When Li<sub>2</sub>PtPb (#160) is calculated with r²SCAN, the E<sub>f</sub> is -0.45 eV/atom.
We ran r²SCAN on SrFe<sub>3</sub>O<sub>6</sub> (#12) and found that its E<sub>f</sub> is -1.87 eV/atom.
We ran r2SCAN+rVV10 on Ag<sub>2</sub>BiTeI<sub>3</sub> (#6) and found that its E<sub>f</sub> is -0.32 eV/atom.
We ran PBE on BaUAu4 (P6/mmm) and found that its E<sub>f</sub> is -0.46 eV/atom.
We ran r²SCAN on TlYI<sub>4</sub> (#14) and found that its E<sub>f</sub> is -1.32 eV/atom.
When NaAlI<sub>4</sub> (#112) is calculated with PBE, the E<sub>f</sub> is -0.90 eV/atom.
We ran r2SCAN+U on α-NiMoO<sub>4</sub> and found that its E<sub>f</sub> is -1.74 eV/atom. In the lab, it shows a formation enthalpy of -251.3 kcal/mol, or -1.816 eV/atom (298 K).
We ran r²SCAN on K<sub>3</sub>TaTe<sub>4</sub> (#217) and found that its E<sub>f</sub> is -0.96 eV/atom.
We ran r²SCAN on KLuCdF<sub>6</sub> (#147) and found that its E<sub>f</sub> is -3.45 eV/atom.
When Fe<sub>2</sub>O<sub>3</sub> (#163) is calculated with HSE06, the E<sub>f</sub> is -1.72 eV/atom. Experiment gives Fe2O3 (hematite, R-3c) a formation enthalpy of -822 kJ/mol.
When cubic perovskite RbPbCl3 (Pm-3m) is calculated with r2SCAN+rVV10, the E<sub>f</sub> is -1.73 eV/atom.
We ran r2SCAN+rVV10 on InTaSe<sub>2</sub> (#187) and found that its E<sub>f</sub> is -0.75 eV/atom.
When Na<sub>5</sub>Li(O<sub>2</sub>)<sub>3</sub> (#189) is calculated with r²SCAN, the E<sub>f</sub> is -1.23 eV/atom.
When Tl2Cu2SnS4 (C222) is calculated with HSEsol, the E<sub>f</sub> is -0.38 eV/atom.
When Li<sub>5</sub>Mn<sub>4</sub>O<sub>10</sub> (#1) is calculated with r2SCAN+U, the E<sub>f</sub> is -2.10 eV/atom.
We ran r²SCAN on AuCuO4Tl (C2/c) and found that its E<sub>f</sub> is -0.59 eV/atom.
We ran PBE on Mg4Mo3O13 (P-43m) and found that its E<sub>f</sub> is -2.27 eV/atom.
We ran PBE on CeRh<sub>6</sub>Sb (#225) and found that its E<sub>f</sub> is -0.42 eV/atom.
When KSrTiOsO6 (F-43m) is calculated with r2SCAN+rVV10, the E<sub>f</sub> is -2.52 eV/atom.
When CdFe2S4 (I-4) is calculated with r2SCAN+rVV10, the E<sub>f</sub> is -0.56 eV/atom.
When NbNCl (#59) is calculated with HSE06+D3, the E<sub>f</sub> is -1.21 eV/atom.
We ran PBE on Sr<sub>2</sub>ZnAs<sub>2</sub> (#59) and found that its E<sub>f</sub> is -0.96 eV/atom.
When Tl<sub>2</sub>TiO<sub>3</sub> (#63) is calculated with PBE, the E<sub>f</sub> is -1.83 eV/atom.
We ran r²SCAN on CaTa<sub>3</sub>C<sub>4</sub> (#166) and found that its E<sub>f</sub> is -0.49 eV/atom.
We ran r2SCAN+U on K<sub>3</sub>NaVBr<sub>6</sub> (#166) and found that its E<sub>f</sub> is -1.71 eV/atom.
We ran r²SCAN on DyPbPtRh3 (R3m) and found that its E<sub>f</sub> is -0.54 eV/atom.
We ran r²SCAN on TiS (P-6m2) and found that its E<sub>f</sub> is -1.65 eV/atom. In experiments on TiS (P63/mmc), the formation enthalpy is -269.8 kJ/mol (thermochemical tables of Kubaschewski et al.).
We ran r²SCAN on LuW<sub>2</sub>B<sub>6</sub> (#191) and found that its E<sub>f</sub> is -0.39 eV/atom.
We ran PBEsol on LaRu<sub>2</sub>P<sub>2</sub> (#139) and found that its E<sub>f</sub> is -1.09 eV/atom.
When YbSbO<sub>4</sub> (#109) is calculated with HSE06, the E<sub>f</sub> is -2.22 eV/atom.
When CoSn(BO<sub>3</sub>)<sub>2</sub> (#148) is calculated with PBE, the E<sub>f</sub> is -1.80 eV/atom.
We ran r²SCAN on TiGe<sub>2</sub>O<sub>6</sub> (#31) and found that its E<sub>f</sub> is -2.31 eV/atom.